formula & symmetry & functional & result & experiment \\
\hline
HfSSe & R3m & PBE0@PBE & calculated smallest valence-to-conduction band gap at the same k-point 2.615 eV & - \\
rock-salt KCl & Fm-3m & PBE+D3(BJ) & atomic volume 30.4 Å³ per atom & volume 31.08 Å³/atom (298 K, diffraction) \\